Computed values

trigonal BaZnOS in No. 156 by HISS+SOC → volume 21.3 Å3/atom; vs measured: BaZnOS (Cmcm): volume 19.47 Å³/atom (240 K, diffraction)